DFT results

[r2SCAN+SOC] intermetallic ScZrV2Bi2 (I4mm), on the lattice of ScZrV2Sb2: electronic density of states near the Fermi level (within about 0.2 eV) = 0.547 states/eV per atom
[r2SCAN+D3(BJ)] Cu2SbPS8 (C2): ρ = 3.019 g/cm³, mean nearest-neighbour distance = 2.154 Å, lattice parameter a = 12.32 Å, cell length b = 8.732 Å, c lattice constant = 5.644 Å, ∠(a, c) of the conventional cell = 103.6 deg
[PBEsol+D3(BJ)] B4AsN3 (P-43m): V/N = 7.6 Å³ per atom
[LDA] AsGa2InP2 (Imm2): directionally averaged hole effective mass (harmonic mean) = 0.139 m₀
[vdW-DF] lithium molybdenum chloride LiMoCl6 (R-3): V/N = 23.6 Å³ per atom
[PBEsol] Cl6InSeTl (I-4), -1.6% uniaxial strain along [001] (remark: without LO-TO splitting): highest phonon wavenumber at q = 0 (without LO–TO splitting) = 291 1/cm
[HSE06] AgCNS (Pnnm): V/N = 21.7 Å³ per atom [experimental value: volume 20.16 Å³/atom (diffraction)]
[PBEsol+DMFT] HfZrMo4 (F-43m): largest screened d-shell local moment in the paramagnetic phase = 0.045 μ_B, largest instantaneous d-electron local moment = 1.770 μ_B, quasiparticle mass enhancement = 1.069
[rVV10] Y2N (R-3m): formation enthalpy = -1.13 eV per atom
[r2SCAN+D3(BJ)] Sn3GeS2Se6 (P3m1), -1.2% uniaxial strain along [1-100]: energy difference ΔE with respect to the unstrained lattice = 1.228 meV/atom, σ (uniaxial, tension positive) = -1.323 GPa
[PBEsol+DMFT] strontium copper gold oxide Sr2CuAuO4 (P4/mmm): largest screened d-shell local moment in the paramagnetic phase = 0.069 μ_B, largest instantaneous d-electron local moment = 0.791 μ_B, quasiparticle mass enhancement = 1.029
[HSE06] AgCu2AsTe4 (I-42m): bulk modulus B0 = 49 GPa